First-principles data

PBE run on HfTi3S8 [I-42m] finished: ρ = 4.162 g cm⁻³, average distance from each atom to its closest neighbor = 2.383 Å, unit-cell parameter a = 6.026 Å, c-axis lattice parameter = 12.71 Å, Ti-site bond distance averaged over the first neighbor shell = 2.614 Å
PBEsol run on rock-salt LaP [Fm-3m] finished: ρ = 5.284 g cm⁻³, average distance from each atom to its closest neighbor = 2.989 Å, unit-cell parameter a = 5.977 Å, ⟨dNN⟩ (P site, 6-fold coordination) = 2.989 Å [experimental value: density = 5.22 g/cm³, a = 6.013 Å (NaCl type)]
PBE run on TaWB4 (tantalum tungsten boride) [P-6m2, hexagonal] finished: ρ = 11.86 g cm⁻³, average distance from each atom to its closest neighbor = 1.950 Å, unit-cell parameter a = 3.034 Å, c-axis lattice parameter = 14.33 Å, ⟨dNN⟩ (Ta site, 10-fold coordination) = 2.412 Å
PBE run on gallium sesquisulfide [R-3c, rhombohedral] finished: ρ = 4.153 g cm⁻³, average distance from each atom to its closest neighbor = 2.429 Å, unit-cell parameter a = 6.225 Å, c-axis lattice parameter = 16.85 Å, ⟨dNN⟩ (Ga site, 6-fold coordination) = 2.494 Å [experimental value: Ga2S3 (monoclinic, wurtzite superstructure, Cc): density = 3.77 g/cm³]
PBEsol run on BaSrHfTiO6 [F-43m], -1.5% biaxial strain in the (001) plane finished: ρ = 7.113 g cm⁻³, average distance from each atom to its closest neighbor = 2.127 Å, minimum first-shell distance around Sr = 2.805 Å, distance from strontium to the furthest atom in its first coordination sphere = 2.839 Å, ε⊥ (normal to the (001) plane) = 0.892 %
PBE run on ordered In0.5Ga0.5As [P3m1, trigonal] finished: ρ = 5.199 g cm⁻³, average distance from each atom to its closest neighbor = 2.556 Å, unit-cell parameter a = 4.210 Å, c-axis lattice parameter = 13.91 Å, ⟨dNN⟩ (As site, 4-fold coordination) = 2.590 Å
PBE run on Tl2CdSnTe4 (thallium cadmium tin telluride) [I-42m, tetragonal] finished: ρ = 6.917 g cm⁻³, average distance from each atom to its closest neighbor = 3.034 Å, unit-cell parameter a = 8.691 Å, c-axis lattice parameter = 7.311 Å, ⟨dNN⟩ (Sn site, 4-fold coordination) = 2.815 Å [experimental value: a = 8.425 Å]
LDA run on Hf2Pb3C3Sn2 [R3m, rhombohedral] finished: ρ = 10.23 g cm⁻³, average distance from each atom to its closest neighbor = 2.378 Å, unit-cell parameter a = 3.453 Å, c-axis lattice parameter = 59.06 Å, Hf-site bond distance averaged over the first neighbor shell = 2.999 Å
PBE run on RuPdNiSi6 [I4mm] finished: ρ = 5.384 g cm⁻³, average distance from each atom to its closest neighbor = 2.404 Å, unit-cell parameter a = 3.913 Å, c-axis lattice parameter = 17.51 Å, ⟨dNN⟩ (Pd site, 8-fold coordination) = 2.514 Å
PBE run on Pb2SnTiO6 [Amm2] finished: ρ = 8.139 g cm⁻³, average distance from each atom to its closest neighbor = 2.039 Å, unit-cell parameter a = 7.993 Å, unit cell dimension b = 5.805 Å, c-axis lattice parameter = 5.953 Å, ⟨dNN⟩ (Sn site, 6-fold coordination) = 2.086 Å
PBEsol run on zinc-blende InP [F-43m], +1% biaxial strain in the (001) plane finished: ρ = 4.748 g cm⁻³, average distance from each atom to its closest neighbor = 2.549 Å, minimum first-shell distance around P = 2.549 Å, distance from phosphorus to the furthest atom in its first coordination sphere = 2.549 Å, ε⊥ (normal to the (001) plane) = -1.129 % [experimental value: unstrained InP (F-43m): density = 4.81 g/cm³]
r2SCAN run on beta-strontium carbodiimide finished: ρ = 3.072 g cm⁻³, average distance from each atom to its closest neighbor = 1.582 Å, unit-cell parameter a = 3.975 Å, c-axis lattice parameter = 15.13 Å, ⟨dNN⟩ (Sr site, 6-fold coordination) = 2.632 Å [experimental value: a = 3.973, c = 15.028 Å (293 K, diffraction)]
r2SCAN+D3(BJ) run on ScB3N4 [Imm2, orthorhombic] finished: ρ = 2.631 g cm⁻³, average distance from each atom to its closest neighbor = 1.517 Å, unit-cell parameter a = 2.649 Å, unit cell dimension b = 12.49 Å, c-axis lattice parameter = 5.092 Å, ⟨dNN⟩ (Sc site, 3-fold coordination) = 1.843 Å
PBE run on CdCuO2 (cadmium copper oxide) [R3m, rhombohedral] finished: ρ = 6.068 g cm⁻³, average distance from each atom to its closest neighbor = 2.039 Å, unit-cell parameter a = 3.407 Å, c-axis lattice parameter = 16.98 Å, ⟨dNN⟩ (Cu site, 4-fold coordination) = 2.016 Å
r2SCAN run on PbZn2Ge2 (lead zinc germanide) [I4/mmm, tetragonal] finished: ρ = 7.918 g cm⁻³, average distance from each atom to its closest neighbor = 2.705 Å, unit-cell parameter a = 4.364 Å, c-axis lattice parameter = 10.64 Å, ⟨dNN⟩ (Pb site, 16-fold coordination) = 3.385 Å
PBE run on In-Ni-Sn compound In3NiSn [Cm, monoclinic] finished: ρ = 7.330 g cm⁻³, average distance from each atom to its closest neighbor = 2.838 Å, unit-cell parameter a = 5.859 Å, unit cell dimension b = 3.397 Å, c-axis lattice parameter = 12.07 Å, lattice parameter β (conventional cell) = 100.1 °